Computed values

crystal, space group, case, theory, remark, result, experimental value
perovskite KZnF3, Pm-3m, -0.75% uniaxial strain along [001], r²SCAN, doubtful, hole conductivity effective mass (directional harmonic mean) 1.148 m_0, -
ordered SnS₁.₆Se₀.₄, P3̄m1, ordered P3̄m1 structure with 20% unlike-atom pairs, HSE06@PBE, -, theoretical lowest direct bandgap 1.956 eV, -
KScHf2O6, I-42m, -, GGA-PBEsol, doubtful, electron effective mass 4.01 m_0, -
Zr2In3Al3, P-4m2, -, PET-OMAD-S (machine-learned potential), -, volume per atom 19.3 Å³/atom, -
CdI2-type iron(II) bromide, -, +0.5% axial strain in the [112̄0] direction, DFT-LDA, -, volume per atom 22.2 Å³/atom, "unstrained FeBr2 (P-3m1): volume 25.63 Å³/atom (293 K, diffraction)"
rutile titanium dioxide, P4₂/mnm, -, GGA-PBEsol, -, hole conductivity effective mass (directional harmonic mean) 2.925 m_0, "TiO2 (anatase, I41/amd): hole mass 0.8 m_e"
rock-salt mercury telluride, -, -, MACE-MPA-0 (machine-learned potential), -, elastic Debye temperature θ_D 133.2 K, "HgTe (cubic, F-43m): Debye temperature 143 K"
Mg1 Nb3, Pm3̄n, +2% biaxial strain parallel to (001), DFT-LDA, -, electronic density of states near the Fermi level (within about 0.2 eV) 1.292 states/eV per atom; elastic strain energy 3.236 meV per atom; avg. in-plane stress (+ = tension) 2.986 GPa, -
Ga6TeSe2S3, -, "sheet, +1.6% uniaxial strain along a shortest lattice vector", GGA-PBEsol, doubtful, electron affinity (EA) 4.28 eV, -
NiO (nickel oxide), -, "2D form, in the SnO lattice", DFT-LDA, -, WF 5.30 eV, -
B1 In2 N3, P3m1, -, GGA-PBEsol, -, volume per atom 12.2 Å³/atom, -
In1 N4 Sc2 Y1, Cmme, -, PET-OMAD-S (machine-learned potential), -, volume per atom 12.3 Å³/atom, -